Q: What does TM give for SrHfV2O8 in P-3m1?
A: The calculated energy band gap is 3.2 eV.

Q: What does PBEsol+DMFT give for gamma-CuTi?
A: The calculated energy band gap is 0.0 eV.

Task: estimate the mBJ result for TaNbCuAl3 in R3m (-2% uniaxial strain along [1-100]).
Answer: calculated energy band gap 0.0 eV

Q: What does hybrid DFT (HSE06) give for Ge3SSe2 in C2/c, no. 15?
A: The calculated energy band gap is 0.2 eV.

Q: What does WC give for CuNaS in P4/nmm, no. 129?
A: The calculated energy band gap is 0.3 eV.

Q: What does HSE03 give for CrRh2Sn in I4/mmm, no. 139 (uniaxial [110] strain of +2%)?
A: The calculated energy band gap is 0.0 eV.

Task: estimate the DFT-PBEsol result for CHfN3Ti3 in P4mm, no. 99.
Answer: calculated energy band gap 0.0 eV

Task: estimate the hybrid DFT (HSE06) result for Al3As4In3Sb2 in P3m1, no. 156 (at 3 GPa).
Answer: calculated energy band gap 1.1 eV

Task: estimate the DFT (r2SCAN) result for K2NaO8Ta in I-42m, no. 121.
Answer: calculated energy band gap 3.7 eV

Task: estimate the HSE03 result for I3N2RbSi2 in Pmmn, no. 59 (in the RbC2N2I3 lattice).
Answer: calculated energy band gap 0.0 eV

Q: What does DSH give for CsF6LiZr in P312, no. 149?
A: The calculated energy band gap is 13.2 eV.

Task: estimate the DFT (r2SCAN) result for TaVIn in Imma.
Answer: calculated energy band gap 0.0 eV

Task: estimate the mBEEF result for RbSnSb in R3m.
Answer: calculated energy band gap 0.4 eV

Task: estimate the hybrid DFT (HSE06) result for CsLiMnTe2 in I-4m2, no. 119 (biaxial ε∥ = +0.8%, (001) plane) (remark: not the ground state).
Answer: calculated energy band gap 2.3 eV

Q: What does TPSSh give for HfNiS4Zr in Cm, no. 8?
A: The calculated energy band gap is 0.6 eV.

Q: What does DFT (r2SCAN) give for BaO3S in P2_1/m, no. 11?
A: The calculated energy band gap is 4.9 eV.

Task: estimate the evGW@r2SCAN result for Mg2SnGeO6 in R3.
Answer: calculated energy band gap 6.4 eV

Q: What does hybrid DFT (HSE06) give for Hg2MgS3 in Cc, no. 9 (uniaxial [010] strain of +3.6%)?
A: The calculated energy band gap is 1.5 eV.

Task: estimate the DFT (r2SCAN) result for Ag2Au in I4/mmm, no. 139.
Answer: calculated energy band gap 0.0 eV

Q: What does HISS+SOC give for Ag4Te4Ti in I-42m, no. 121 (biaxial ε∥ = -3%, (110) plane)?
A: The calculated energy band gap is 1.5 eV.

Q: What does WC give for AlTa in Cmmm, no. 65?
A: The calculated energy band gap is 0.0 eV.
As measured, AlTa (phase not stated) has a band gap of 0 eV (metallic, no gap).

Task: estimate the DFT-PBEsol result for Ce2N2Se in P-3m1, no. 164 (biaxial ε∥ = -3%, (0001) plane).
Answer: calculated energy band gap 0.7 eV

Q: What does hybrid DFT (HSE06) give for COV2 in I4_1/amd, no. 141?
A: The calculated energy band gap is 0.0 eV.

Q: What does hybrid DFT (HSE06) give for enargite-type Cu3PS4?
A: The calculated energy band gap is 2.3 eV.

Task: estimate the DFT (LDA) result for Al2GaP3 in I-4m2, no. 119 (at 1 GPa).
Answer: calculated energy band gap 1.4 eV

Task: estimate the SOGGA11 result for Al3In4Sb7 in R3m, no. 160.
Answer: calculated energy band gap 0.4 eV

Task: estimate the hybrid DFT (HSE06) result for AuMgRbSe2 in Cmme, no. 67.
Answer: calculated energy band gap 3.0 eV

Q: What does hybrid DFT (HSE06) give for W8Hg in I4/mmm (+3.6% uniaxial strain along [001])?
A: The calculated energy band gap is 0.0 eV.

Q: What does hybrid DFT (HSE06) give for NbSi6TaW in P2, no. 3?
A: The calculated energy band gap is 0.0 eV.

Q: What does hybrid DFT (HSE06) give for AlCu2Mn Heusler alloy in Fm-3m, no. 225?
A: The calculated energy band gap is 0.0 eV.
In the lab, it shows a band gap of 0 eV (Heusler, metallic, no gap).

Q: What does PBEsol+U give for hexagonal perovskite Ba5Nb4O15?
A: The calculated energy band gap is 2.8 eV.
Measurements on Ba5Nb4O15 (P-3m1) find a band gap of 3.78 eV (powder, diffuse reflectance).

Q: What does LDA (VWN) give for Ag2SrZn3 in P6/mmm, no. 191 (in the SrAu3Ag2 lattice)?
A: The calculated energy band gap is 0.0 eV.